{"compound": "dinickel germanide", "space_group": "P63/mmc, #194", "method": "r2SCAN", "bulk elastic modulus [GPa]": 198}
{"compound": "monoclinic perovskite bismuth scandate", "method": "r²SCAN+rVV10", "bulk elastic modulus [GPa]": 103}
{"compound": "Ti4NbBi4", "space_group": "I4/m, #87", "method": "PBEsol", "bulk elastic modulus [GPa]": 70}
{"compound": "TaW3", "space_group": "Immm, #71", "method": "r2SCAN", "bulk elastic modulus [GPa]": 290}
{"compound": "Ag2CdBr4", "space_group": "I-42m, #121", "method": "r²SCAN+rVV10", "bulk elastic modulus [GPa]": 18}
{"compound": "TaNb2O6", "space_group": "P42/mnm", "method": "r2SCAN", "bulk elastic modulus [GPa]": 243}
{"compound": "Sc2TeS", "space_group": "R3m", "method": "r2SCAN", "bulk elastic modulus [GPa]": 86}
{"compound": "Ca3Ga3N5", "space_group": "P-1, #2", "method": "r2SCAN", "bulk elastic modulus [GPa]": 110}
{"compound": "nickel pyrovanadate", "space_group": "P21/c, #14", "method": "r²SCAN+U", "bulk elastic modulus [GPa]": 116}
{"compound": "Cu2MgIn2S5", "space_group": "Cm", "method": "r2SCAN", "bulk elastic modulus [GPa]": 70}
{"compound": "Y2MnFeO6", "space_group": "P21/c, #14", "method": "r2SCAN", "bulk elastic modulus [GPa]": 185}
{"compound": "Th2C", "space_group": "Fd-3m", "system": "no spin", "method": "r2SCAN", "bulk elastic modulus [GPa]": 57}
{"compound": "AgZn3GaS5", "space_group": "P1, #1", "method": "r²SCAN+rVV10", "bulk elastic modulus [GPa]": 77}
{"compound": "Ti6Bi2P", "space_group": "P-62m", "method": "r2SCAN", "bulk elastic modulus [GPa]": 116}
{"compound": "Li2CaSiS4", "space_group": "I-42m, #121", "method": "r2SCAN", "bulk elastic modulus [GPa]": 48}
{"compound": "α-Al2O3", "space_group": "R-3c", "method": "r²SCAN+rVV10", "bulk elastic modulus [GPa]": 260, "measured": "bulk modulus 253.5 GPa (295 K, Voigt-Reuss-Hill average of measured elastic constants)"}
{"compound": "strontium peroxide", "space_group": "I4/mmm, #139", "method": "r²SCAN+rVV10", "bulk elastic modulus [GPa]": 92}
{"compound": "sigma-phase Ta2Al", "method": "r2SCAN", "bulk elastic modulus [GPa]": 185}
{"compound": "Mn2ZnN", "space_group": "Cmcm", "method": "r2SCAN", "bulk elastic modulus [GPa]": 102}
{"compound": "ThFe2Co3", "space_group": "Cmmm", "method": "r2SCAN", "bulk elastic modulus [GPa]": 138}
{"compound": "Fe8Ga", "space_group": "R-3", "method": "r2SCAN", "bulk elastic modulus [GPa]": 165}
{"compound": "Rb2AlH5", "space_group": "Pnma, #62", "method": "r2SCAN", "bulk elastic modulus [GPa]": 22}
{"compound": "Mg2GeSiN4", "space_group": "Pmn21", "method": "r2SCAN", "bulk elastic modulus [GPa]": 174}
{"compound": "AgZn2GaS4", "space_group": "I-42m, #121", "method": "r2SCAN", "bulk elastic modulus [GPa]": 74}
{"compound": "cubic nickel diarsenide", "method": "r2SCAN", "bulk elastic modulus [GPa]": 127}
{"compound": "TbFe4Al8", "space_group": "I4/mmm, #139", "method": "r2SCAN", "bulk elastic modulus [GPa]": 119}
{"compound": "ZnBe3Te4", "space_group": "P-43m, #215", "method": "r²SCAN+rVV10", "bulk elastic modulus [GPa]": 59}
{"compound": "CaCd3O4", "space_group": "Cmmm, #65", "method": "r2SCAN", "bulk elastic modulus [GPa]": 140}
{"compound": "Co4Al5Si", "space_group": "C2/m, #12", "method": "r2SCAN", "bulk elastic modulus [GPa]": 162}
{"compound": "Ti3InO", "space_group": "Pm-3m, #221", "method": "r2SCAN", "bulk elastic modulus [GPa]": 138}
{"compound": "CaIr2Ge2", "space_group": "I4/mmm, #139", "method": "r2SCAN", "bulk elastic modulus [GPa]": 131}
{"compound": "cubic perovskite magnesium metastannate", "method": "r2SCAN", "bulk elastic modulus [GPa]": 177}